DFT results

compound, space group, case, functional, volume per atom [A^3/atom], lab value
Au₃Cu intermetallic, Pm-3m, -4.5% uniaxial deformation along [111], DFT (PBEsol), 15.6, unstrained Au3Cu (Pm-3m): volume = 15.76 Å³/atom (diffraction)
Ir₂AlSi (iridium aluminum silicide), Fm-3m, -, SevenNet-l3i5 (machine-learned potential), 13.7, -
BaMoSe₄ (barium molybdenum selenide), I4₁/a, -, DFT (PBEsol), 30.7, -
Rh3AgGa2, P2/m, -, HISS, 14.0, -
Ti3In, Pm-3m, -, PET-OMat-S (machine-learned potential), 18.1, -
AgAlS2, R-3m, -, PET-OMat-S+D3(BJ) (machine-learned potential), 19.3, AgAlS2 (P3m1): volume = 18.14 Å³/atom (diffraction)
MnIn intermetallic, P4/mmm, -, TM, 16.5, -
La₂ScAg₃ intermetallic, P4/mmm, -, PET-OMat-S (machine-learned potential), 25.3, -
LaRuGe₂ (lanthanum ruthenium germanide), R-3m, -, DFT (PBEsol), 19.9, -
Al₄PAsSb₂, R3m, -, r²SCAN+rVV10, 25.2, -
Mn₆N (manganese nitride), P-31m, -, DFT-LDA, 9.5, -
Ca₂LaCu intermetallic, P4mm, -, r2SCAN meta-GGA, 32.4, -
Sn₆S₅Te, C2/m, -, SevenNet-0 (machine-learned potential), 26.7, -
CdGa₂Se₂ (cadmium gallium selenide), R-3m, -, HSE06 hybrid DFT, 28.8, -
LaGa6, P4/mmm, -, DFT (PBEsol), 19.8, -
RbY2InS4, P-6m2, -1% biaxial strain in the (11-20) plane, CHGNet 0.3.0 (machine-learned potential), 26.8, -